Calculations on Hf2PNSe in P-3m1 with r2SCAN+rVV10 yield a ΔE_f of -1.50 eV atom⁻¹. Calculations on MoAuN in P4mm, No. 99 with r2SCAN meta-GGA yield a ΔE_f of -0.26 eV atom⁻¹. Calculations on GaCoYTe5 in P3m1, No. 156 with r2SCAN+rVV10 yield a ΔE_f of -0.59 eV atom⁻¹. Calculations on Cs4Sb2IBrCl10 in Cmmm, No. 65 with HSEsol yield a ΔE_f of -1.43 eV atom⁻¹. With r2SCAN+U, we obtain for MnNiF4 in I41md, No. 109 a ΔE_f of -2.62 eV atom⁻¹. With r2SCAN meta-GGA, we obtain for YNbCo in I4/mmm a ΔE_f of 0.07 eV atom⁻¹. Calculations on VMg2O3 in P-3m1, No. 164 with r2SCAN+U yield a ΔE_f of -2.74 eV atom⁻¹. Calculations on Rh3Te4 in R-3, No. 148 (spin polarisation off) with r2SCAN+rVV10 yield a ΔE_f of -0.34 eV atom⁻¹. Calculations on W5Si2 in P4/nmm, No. 129 with r2SCAN meta-GGA yield a ΔE_f of -0.13 eV atom⁻¹. In the lab, UB2 (P6/mmm) shows a formation enthalpy of -164.4 kJ/mol (298.15 K, fluorine combustion calorimetry). Calculations on UB2 in P6/mmm, No. 191 with r2SCAN meta-GGA yield a ΔE_f of -0.60 eV atom⁻¹. Calculations on CsLiMn2P2 in P4/nmm with r2SCAN+rVV10 yield a ΔE_f of -0.71 eV atom⁻¹. With HSE06 hybrid DFT, we obtain for ordered Ga0.25Al0.75N in Pm, No. 6 a ΔE_f of -1.27 eV atom⁻¹. Calculations on NbCrP3 in P21/m (no spin) with r2SCAN+rVV10 yield a ΔE_f of -0.61 eV atom⁻¹. Calculations on CoY2LiC2 in P42/mnm, No. 136 with r2SCAN meta-GGA yield a ΔE_f of -0.24 eV atom⁻¹. With r2SCAN meta-GGA, we obtain for Cu5Li4O10 in C2/m, No. 12 a ΔE_f of -1.08 eV atom⁻¹. Calculations on In2Pt5Ba in I4/mmm, No. 139 with r2SCAN meta-GGA yield a ΔE_f of -0.38 eV atom⁻¹. With DFT (PBEsol), we obtain for YMnC in Pnma a ΔE_f of -0.19 eV atom⁻¹. With r2SCAN+U, we obtain for Hf2NiO6 in P212121, No. 19 a ΔE_f of -2.75 eV atom⁻¹. Calculations on Mo2Ba3As4 in C2/c, No. 15 with r2SCAN meta-GGA yield a ΔE_f of -0.80 eV atom⁻¹. Calculations on MnPdGe2 in P21/c with r2SCAN meta-GGA yield a ΔE_f of -0.26 eV atom⁻¹. Calculations on ordered InTe0.5S2.5 in P3m1, No. 156 with r2SCAN+rVV10 yield a ΔE_f of -0.43 eV atom⁻¹. As measured, Ga2O (phase not stated) has a formation enthalpy of -82 kcal/mol (298 K). With r2SCAN meta-GGA, we obtain for Ga2O in P21/c, No. 14 a ΔE_f of -1.13 eV atom⁻¹. Calculations on CoGeMoSe6 in P3m1, No. 156 with r2SCAN+rVV10 yield a ΔE_f of -0.36 eV atom⁻¹. With r2SCAN meta-GGA, we obtain for Be4VNb3B4 in P-6m2, No. 187 a ΔE_f of -0.64 eV atom⁻¹.